Formula  Symmetry  System  Method  Remark  Result  observed
La7Pt2Te2  Imm2  Zr substituting for La (3-fold site), 1 in 21  r²SCAN  -  DOS near E$_{F}$ (about ±0.4 eV) 1.001 states/eV per atom  -
CuNbSe$_{2}$  P6$_{3}$mc, No. 186  -  BEEF-vdW  doubtful: it includes the strain energy of another functional's geometry  formation energy per atom -0.54 eV/atom  -
Cs2ZrBr5I  I4mm  Rb substituting for Cs, 1 in 8  r²SCAN+D3(BJ)-ATM  -  substitutional energy 0.27 eV  -
UNaKCsCl$_{6}$  F-43m, No. 216  -  PBEsol+SOC  doubtful: the gap is so narrow that the bands may be inverted  average electron effective mass 0.58 mₑ  -
MoScO$_{2}$(11-20)  R-3m, No. 166  10.6 Å film  GAM  -  workfunction 2.33 eV  -
A15 Nb3Pt  Pm-3n  Y substituting for Nb, 1 in 24  r²SCAN  -  substitutional energy 0.66 eV  -
AlMo$_{2}$TiC$_{2}$ MAX phase  -  substitutional vanadium impurity at the Mo site, 25% V  r²SCAN  -  unit-cell edge length a 2.978 Å; lattice constant c 18.58 Å; average of the 3 shortest interatomic distances from the doping site 2.023 Å; ΔV$_{atom}$/V$_{atom}$ -1.524 %  -
Au$_{6}$RhZr$_{2}$  C2/m, No. 12  -  HSE12s  -  DOS near E$_{F}$ (about ±0.2 eV) 0.314 states/eV per atom  -
Mo$_{5}$NbTi$_{2}$  I4/mmm, No. 139  -  r²SCAN  -  mean atomic volume 15.9 Å³/atom  -
half-Heusler NiTiSb  -  substitutional Bi impurity at the Sb site (Bi$_{Sb}$), 1 in 8  r²SCAN  -  unit-cell edge length a 5.928 Å; average of the 4 shortest interatomic distances from the doping site 2.626 Å; ΔV$_{atom}$/V$_{atom}$ 0.897 %  -
L12 NiFe$_{3}$(1 1 1)  -  6.0 Å film  GGA-PBEsol  -  E$_{surf}$ 2.56 J/m^2  -
BiMgRb(1 0 0)  P4/nmm, No. 129  12.4 Å film  HSE  -  calculated energy band gap 0.78 eV  -
D8m Mo$_{5}$Si$_{3}$  -  substitutional vanadium impurity at the Mo site (6-fold site), 5% V  HSE12  -  DOS near E$_{F}$ (about ±0.4 eV) 0.406 states/eV per atom  -
Hf$_{3}$Ba$_{2}$O$_{8}$(1 1 0)  C2/m, No. 12  17.1 Å film  HSE  -  IP 5.84 eV  -
MoZrN$_{2}$  Pnma, No. 62  -  GGA-PBEsol  -  DOS near E$_{F}$ (about ±0.4 eV) 0.310 states/eV per atom; G$_{Hill}$ 163.4 GPa; Hill-averaged Young's modulus 415.8 GPa; Poisson's ratio (Hill) 0.272; polycrystalline longitudinal elastic wave velocity v$_{l}$ 7.937 km/s; transverse elastic wave velocity in the polycrystal 4.441 km/s  -
Mo$_{2}$ZrN$_{3}$  P6$_{3}$/mcm, No. 193  -  mBEEF  -  DOS near E$_{F}$ (about ±0.4 eV) 0.456 states/eV per atom  -
Ti4CP2N  P-3m1  (11-20) surface, 6.3 Å film  HSE  -  calculated energy band gap 0.00 eV  -
Ir$_{2}$CaBaN$_{2}$  P-4m2, No. 115  substitutional Sr impurity at the Ca site (Sr$_{Ca}$), 1 in 4  GGA-PBEsol  -  DOS near E$_{F}$ (about ±0.4 eV) 0.337 states/eV per atom  -
tetragonal WO$_{3}$  P4/ncc, No. 130  substitutional Co impurity at the W site (Co$_{W}$), 1 in 8  GGA-PBEsol  -  net magnetic moment of the simulation cell (spin only) 3 μB; largest single-site spin moment (m$_{max}$) 1.103 μB  -
InPd$_{2}$Ti$_{2}$Sb  Fdd2, No. 43  neutral antisite Ti on the Pd sublattice (Ti$_{Pd}$), 24-atom cell, from the pure elements  GGA-PBEsol  -  formation energy 3.35 eV  -
GaIn$_{5}$As$_{3}$Sb$_{3}$  P3m1, No. 156  neutral vacant In site (Va$_{In}$) (site 5 of 5), 36-atom cell  r²SCAN  -  avg. 1NN radial relaxation around the defect (+ outward, − inward) -0.675 Å; maximum atomic displacement in the host lattice 2.441 Å  -
InPd$_{2}$RhSc$_{4}$  R-3m, No. 166  neutral antisite Pd on the In sublattice (Pd$_{In}$), 32-atom cell  EV93  -  DOS near E$_{F}$ (about ±0.4 eV) 0.671 states/eV per atom  -
Hf$_{4}$SbAs$_{2}$P  P-6m2, No. 187  substitutional In impurity at the Sb site (In$_{Sb}$), 1 in 4  r²SCAN  -  DOS near E$_{F}$ (about ±0.4 eV) 0.360 states/eV per atom  -
RbLuO2  P63/mmc  (11-20) surface, 8.5 Å film  vdW-DF-C09  -  calculated energy band gap 1.90 eV  -
rock-salt InN  Fm-3m  -  r²SCAN  -  mean atomic volume 12.7 Å³/atom  InN (P63mc): volume = 15.39 Å³/atom (diffraction)
SbBO$_{3}$  P-1, No. 2  -  PET-OMat-S+D3(BJ) (machine-learned potential)  -  mean atomic volume 13.7 Å³/atom  -
Zn$_{2}$Au$_{2}$Pt$_{3}$Pd  I4mm, No. 107  -  PET-OMat-S (machine-learned potential)  -  formation energy per atom -0.31 eV/atom  -
W$_{2}$Nb$_{5}$Ta  I4/mmm, No. 139  -  HSE  doubtful: it includes the strain energy of another functional's geometry  formation energy per atom -0.01 eV/atom  -
GeO  -  Al substituting for Ge in a sheet, 6.25% Al  r²SCAN  -  calculated widest DOS gap near the Fermi level E$_{F}$ 1.507 eV; calculated energy gap between occupied and unoccupied states 1.507 eV  -
Nb$_{2}$Ta$_{3}$C$_{2}$N$_{3}$  P3m1, No. 156  -  GGA-PBEsol  -  DOS near E$_{F}$ (about ±0.4 eV) 0.442 states/eV per atom  -
SnCdO$_{3}$  Pnma, No. 62  substitutional Bi impurity at the Cd site (Bi$_{Cd}$), 1 in 8  HSE  doubtful  substitutional energy 1.59 eV  -
ZnPb$_{5}$S$_{5}$Te  P1, No. 1  neutral vacant Pb site (Va$_{Pb}$) (next to 3 S), 24-atom cell, from the pure elements  GGA-PBEsol  -  formation energy 2.26 eV  -